Simulation summary

Formula & Space group & System & Method & Remark & Result & measured \\
\hline
wurtzite aluminium nitride & - & -4.5% biaxial strain in the (11-20) plane & DFT-PBE & without LO-TO splitting & highest optical phonon frequency at Γ 752 1/cm & AlN (F-43m): highest zone-centre phonon 646 cm⁻¹ (film, infrared spectroscopic ellipsometry) \\
Zn2SnGeO6 & R3 & - & SevenNet-l3i5 (machine-learned potential) & - & Voigt–Reuss–Hill shear modulus 79.11 GPa; aggregate Young's modulus Y (VRH) 206.8 GPa; single-crystal elastic constant C11 315.8 GPa; single-crystal elastic constant C12 146.1 GPa; single-crystal elastic constant C13 110.6 GPa; single-crystal elastic constant C33 258.2 GPa & - \\
PbCdSSe & R3m & -1% uniaxial strain along [0001] & revTPSS & - & strain-induced change in total energy 0.372 meV atom⁻¹; uniaxial stress (tension positive) -0.503 GPa & - \\
hexagonal molybdenum(IV) telluride & - & +1% biaxial strain in the (0001) plane & rev-vdW-DF2 & without LO-TO splitting & highest optical phonon frequency at Γ 283 1/cm & unstrained MoTe2 (P63/mmc): highest zone-centre phonon 290 cm⁻¹ (micro-Raman) \\
Ga2AlN3 & P3m1 & - & DFT-PBE & - & volume 11.4 A^3/atom & - \\
HfZrNb2O8 & P-4m2 & +2% biaxial strain in the (001) plane & DFT-PBE & - & cell parameter a 3.658 Å; unit-cell edge length c 10.23 Å; density 7.080 g/cc; average nearest-neighbor distance 2.076 Å; minimum distance from Zr to its nearest neighbors 2.092 Å; maximum distance from Zr to its first-shell neighbors 2.092 Å & - \\
PbSnSeTe & P4/mmm & -3% biaxial strain in the (001) plane & DFT-PBE & - & strain along the (001) plane normal 0.400 % & - \\
monoclinic Mg$_2$CdZn$_3$O$_6$ & #8 & +1% biaxial strain in the (001) plane & DFT-PBEsol & - & electron band mass 0.18 mₑ & - \\
cubic TiIn & #221 & - & vdW-DF-cx & without LO-TO splitting & highest optical phonon frequency at Γ 217 1/cm & - \\
hexagonal NaZnP & #186 & - & BLYP & - & lowest optical-branch frequency at the BZ center (negative for an imaginary mode) 28.54 1/cm & - \\
trigonal InGa$_2$P$_3$ & #156 & +1.5% biaxial strain in the (0001) plane & DFT-PBEsol & - & hole eff. mass (directional harmonic avg.) 0.179 mₑ; strain-induced change in total energy 4.743 meV atom⁻¹; mean biaxial stress (tension positive) 2.364 GPa & - \\
diamond cubic elemental silicon & - & - & GFN1-xTB (tight binding) & - & volume 22.0 A^3/atom & volume 20.02 Å³/atom (298 K, diffraction) \\
NaMnNiF6 & C2/c & - & PBE+U & - & maximum local spin moment 3.880 μB & - \\
tetragonal LuFe$_2$B$_2$C & #139 & - & PET-OMat-S (machine-learned potential) & - & lowest optical-branch frequency at the BZ center (negative for an imaginary mode) 112.7 1/cm & - \\
tetragonal Fe$_{13}$Co$_3$ & #123 & - & DFT (LDA) & - & density of states within about 0.4 eV of the Fermi energy 0.651 states/eV per atom; near-E$_F$ spin polarization -13.73 %; maximum local spin moment 2.619 μB & - \\
monoclinic Zn$_2$GeSiN$_4$ & #4 & -1% uniaxial strain along [100] & DFT-PBE & - & maximum distance from Ge to its first-shell neighbors 1.876 Å; mean ε$_{trans}$ 0.242 % & - \\
orthorhombic Hf$_2$ZrSiO$_8$ & #38 & - & SevenNet-0 (machine-learned potential) & - & volume 11.4 A^3/atom & - \\
hexagonal Sc$_2$TaBiN$_4$ & #187 & -1.5% uniaxial strain along [1-100] & PET-OMAD-S (machine-learned potential) & - & volume 11.9 A^3/atom & - \\
monoclinic BiMn$_2$VO$_7$ & #8 & - & WC & - & electron band mass 1.03 mₑ & - \\
KCdSb & P4/nmm & +1.5% uniaxial strain along [110], other dimensions held & r²SCAN+SOC & - & strain-induced change in total energy 1.031 meV atom⁻¹; uniaxial stress (tension positive) 0.667 GPa & - \\
WSSe & P-3m1 & - & GLLB-SC & - & calculated energy gap 1.14 eV & WSSe (P3m1): optical gap 1.89 eV (film, 1 layer, 4 K, reflectance contrast and photoluminescence) \\
rhombohedral InBBi$_2$ & #160 & on the lattice of InBSb2 & r²SCAN+D3(BJ) & - & density of states within about 0.2 eV of the Fermi energy 0.206 states/eV per atom; mean carrier speed at the Fermi energy 5.156 10⁵ m/s & - \\
tetragonal MnFe & #123 & -3% biaxial strain in the (100) plane & DFT-PBEsol & doubtful & density of states within about 0.2 eV of the Fermi energy 1.449 states/eV per atom; mean carrier speed at the Fermi energy 3.342 10⁵ m/s; strain-induced change in total energy 41.27 meV atom⁻¹; mean biaxial stress (tension positive) -22.76 GPa & - \\
rhombohedral SrAl$_2$ZrO$_6$ & #155 & at 8 GPa & LAK & - & calculated lowest direct bandgap 4.194 eV & - \\
Sr5In4Al & P4/mmm & - & SevenNet-l3i5 (machine-learned potential) & - & volume 33.1 A^3/atom & - \\
Cd2ZnI6 & P-3m1 & - & HSE06@PBE & - & calculated lowest direct bandgap 2.792 eV & - \\
monoclinic caustic soda & - & -1.5% uniaxial strain along [010] & DFT-HSE06 & - & calculated energy gap 4.78 eV & - \\
trigonal InGaSb$_2$ & #156 & -1% biaxial strain in the (0001) plane & DFT-PBEsol & - & cell parameter a 4.410 Å; unit-cell edge length c 7.389 Å; density 5.712 g/cc; average nearest-neighbor distance 2.688 Å; minimum distance from In to its nearest neighbors 2.763 Å; maximum distance from In to its first-shell neighbors 2.819 Å & - \\
trigonal Ge$_2$Si$_5$C$_5$ & #156 & - & r²SCAN+rVV10 & - & cell parameter a 2.968 Å; unit-cell edge length c 19.63 Å; density 3.835 g/cc; average nearest-neighbor distance 1.911 Å; minimum distance from C to its nearest neighbors 1.786 Å; maximum distance from C to its first-shell neighbors 2.062 Å & - \\
orthorhombic Sc$_4$Mn$_4$Si$_7$ & #69 & - & DFT-PBE & - & E$_{form}$ -0.65 eV/atom & - \\
TaSiC2 & P63mc & - & SevenNet-0 (machine-learned potential) & doubtful: it relaxed to a cell whose proportions differ from the given one's by over 8% & Voigt–Reuss–Hill shear modulus 62.42 GPa; aggregate Young's modulus Y (VRH) 168.5 GPa; single-crystal elastic constant C11 284.8 GPa; single-crystal elastic constant C12 136.4 GPa; single-crystal elastic constant C13 159.4 GPa; single-crystal elastic constant C33 213.4 GPa & - \\
rhombohedral AgNiAl & #160 & - & DFT-PBE & - & density 7.331 g/cc; average nearest-neighbor distance 2.525 Å; cell parameter a 2.851 Å; unit-cell edge length c 18.68 Å; average nearest-neighbor distance at the 12-coordinate Ni site 2.716 Å & - \\